## InAl3As4 (space group Fmmm)
HSE06 results
calculated electronic band gap: 0.00 eV

## YGaO3 (space group Pm-3m)
r2SCAN results
calculated electronic band gap: 3.30 eV

## CsLiWO4 (space group I-4)
GW (G0W0@HSE06) results
calculated electronic band gap: 7.42 eV

## Sn2GeSiO8 (space group I-4)
optB88-vdW results
calculated electronic band gap: 1.57 eV

## ZrVSnSe6 (space group P3m1)
LDA results
calculated electronic band gap: 0.00 eV

## Cs2ZrClBr5 (space group I4mm)
HSE06 results
calculated electronic band gap: 3.93 eV

## C8H4As2 (space group P21/c), under 4.5 GPa
r2SCAN+D3(BJ) results
calculated electronic band gap: 0.00 eV

## Zr8MnNi (space group C2/m), +1.5% strain applied along the [010] axis
TM results
calculated electronic band gap: 0.00 eV

## CsNaBi2Ti4O12 (space group Amm2), ε_biax = -1.5% in the (001) plane
GLLB-SC results
calculated electronic band gap: 4.79 eV

## PbSn2S3 (space group P-3m1), uniaxial ε_[1-100] = -2.25%, ε⊥ = 0
HSE06 results
calculated electronic band gap: 0.00 eV

## Sc2O2Se (space group P-3m1)
HSE06 results
calculated electronic band gap: 2.07 eV

## TiSe2 (space group R-3m), ε_biax = +2.4% in the (0001) plane
HSE06+D3(BJ) results
remark: doubtful
calculated electronic band gap: 0.26 eV
experimental value: unstrained TiSe2 (1T, normal state (1x1x1), P-3m1): band gap 0.08 eV (300 K, ARPES)

## Cr4BC (space group I422)
MN12-SX results
calculated electronic band gap: 0.00 eV

## YPd5Al2 (space group I4/mmm)
HSE06 results
calculated electronic band gap: 0.00 eV

## TiWO5 (space group Cm)
r2SCAN results
calculated electronic band gap: 1.29 eV

## C18H14O2Te2 (space group P-1)
sX-LDA results
calculated electronic band gap: 0.97 eV

## Cu2VGaO4 (space group P-6m2), with the lattice vectors of Cu2AlGaO4
PBEsol results
calculated electronic band gap: 0.00 eV

## Cs5AuO2Te (space group P4/mmm), +0.75% uniaxial strain along [001]
HSE06 results
calculated electronic band gap: 2.18 eV

## AuCd2AlTe4 (space group I-42m)
PBE0 results
calculated electronic band gap: 1.87 eV

## CaNiO (space group P42/mmc)
r2SCAN+rVV10 results
calculated electronic band gap: 0.00 eV

## Nb3W2Mo3 (space group Immm), +2% biaxial strain in (001), no Poisson relaxation
HSE06 results
calculated electronic band gap: 0.00 eV

## ThCu2Sb2 (space group P-3m1), ε_biax = +2.25% in the (0001) plane
LDA results
calculated electronic band gap: 0.00 eV

## Bi2GeN (space group P63/mmc)
SCAN results
calculated electronic band gap: 0.00 eV

## Au2Co2TeO6 (space group C2/m), +4.5% biaxial strain in (010), no Poisson relaxation
PBEsol results
calculated electronic band gap: 0.00 eV